We ran GGA-PBEsol on ordered Mg0.5Zn0.5O (P4/mmm, no. 123) (uniaxial ε_[110] = +3%, ε⊥ = 0) and found that its static εr is 20.6.
We ran GGA-PBEsol on B3Sb2As (Imm2, no. 44) (ε_biax = +1.5% in the (001) plane, all other strains zero) (remark: doubtful) and found that its static εr is 11.7.
When CdSnO2 (I4mm, no. 107) (same cell size and shape as MgSnO2) is calculated with PBE+D3(BJ) (remark: doubtful), the static εr is 9.8.
When Be2Zn2S3Se (P3m1, no. 156) is calculated with GGA-PBEsol, the static εr is 8.3.
When c-BAs is calculated with GGA-PBEsol, the static εr is 10.0.
We ran GGA-PBE on cubic MgZrF6 (at 5 GPa) and found that its static εr is 5.6.
We ran GGA-PBEsol on tetragonal BaO2 (I4/mmm) (+1% uniaxial strain along [100]) and found that its static εr is 16.3. In the lab, unstrained BaO2 (C11, I4/mmm) shows a static permittivity of 10.7 (at 2 MHz).
When wurtzite BP (P63mc) (at 10 GPa) is calculated with LDA, the static εr is 9.4. In experiments on BP (cubic, F-43m) at ambient pressure, the static permittivity is 11 (298 K).
We ran GGA-PBE on zincblende ZnO (remark: doubtful) and found that its static εr is 11.7. Measurements on ZnO (P63mc) find a static permittivity of 9.26.
When HfOS (P213) is calculated with GGA-PBEsol, the static εr is 15.9.
We ran LDA on MgZnHf2O6 (R3, no. 146) and found that its static εr is 16.2.
When zincblende AlN is calculated with GGA-PBE, the static εr is 8.4. When AlN (F-43m) is measured, the static permittivity is 8.07 (film, from the ellipsometric dielectric function).
When SbI3Cl8 (P-1) (+1% uniaxial strain along [100]) is calculated with PBE+D3(BJ) (remark: doubtful), the static εr is 7.3.
When fergusonite YNbO4 (C2/c) is calculated with r²SCAN, the static εr is 19.6.
When wurtzite AlP (P63mc) (at 0.5 GPa) is calculated with GGA-PBEsol, the static εr is 10.6. Measurements on AlP (F-43m) at ambient pressure find a static permittivity of 9.8 (compilation).
We ran PBE+D3(BJ) on ordered AlSe0.5S0.5 (P-6m2, no. 187) (under biaxial strain of +1.6% in the (0001) plane) and found that its static εr is 8.3.
We ran GGA-PBEsol on ordered ZnSe0.25S0.75 (P-43m, no. 215) (at 5 GPa) and found that its static εr is 8.7.
When LiCl (P63/mmc) is calculated with GGA-PBE, the static εr is 13.3. In the lab, LiCl (NaCl type, Fm-3m) shows a static permittivity of 11.05.
When ordered Sn0.25Ge0.75O2 (Cmmm, no. 65) (uniaxially strained by -1.5% along [001]) is calculated with GGA-PBE (remark: doubtful), the static εr is 16.7.
When KO3Br (R3m, no. 160) is calculated with GGA-PBEsol, the static εr is 7.0. Measurements on KO3Br (R3m) find a static permittivity of 7.3 (295 K, dielectric measurement at 2 MHz).
We ran GGA-PBE on t-ZrO2 and found that its static εr is 92.1. When it is measured, the static permittivity is 26 (tetragonal, ceramic, 298 K, at 100 kHz).
When BaCl2 (Pnma, no. 62) is calculated with GGA-PBEsol, the static εr is 10.4. In the lab, it shows a static permittivity of 11.4 (293 K, anhydrous).
We ran LDA on GeSiO4 (Cmmm) and found that its static εr is 11.5.
We ran GGA-PBE on BaNCSCl (P21/m, no. 11) (uniaxially strained by -1.5% along [010]) and found that its static εr is 8.0.
When BaMg2P2 (P-3m1) (+1.5% biaxial strain in the (0001) plane) is calculated with GGA-PBEsol, the static εr is 16.0.
We ran PBE+D3(BJ) on SiSSe (P3m1, no. 156) and found that its static εr is 13.6.
When ScInAl2N4 (P3m1) (at 3 GPa) is calculated with r²SCAN, the static εr is 10.4.
When tetragonal GeO2 (uniaxially strained by +1% along [100]) is calculated with GGA-PBEsol, the static εr is 14.1. In experiments on unstrained GeO2 (P42/mnm), the static permittivity is 14.5 (single crystal, in the basal plane, infrared reflectance).
When KF (Fm-3m) is calculated with GGA-PBEsol, the static εr is 6.0. When it is measured, the static permittivity is 5.5 (table mostly at 300 K).
When rocksalt CaS (uniaxially strained by -1% along [001]) is calculated with GGA-PBE, the static εr is 12.0. As measured, unstrained CaS (Fm-3m) has a static permittivity of 9.3.
We ran PBE+D3(BJ) on w-BN and found that its static εr is 6.8. When BN (cubic) is measured, the static permittivity is 7.1 (polycrystal, 298 K, hot-pressed compact of crystallites, infrared reflectivity oscillator analysis).
We ran GGA-PBEsol on hexagonal diamond Si (remark: doubtful) and found that its static εr is 13.4. Experimentally, Si (amorphous) has a static permittivity of 11.7 (hydrogenated a-Si:H).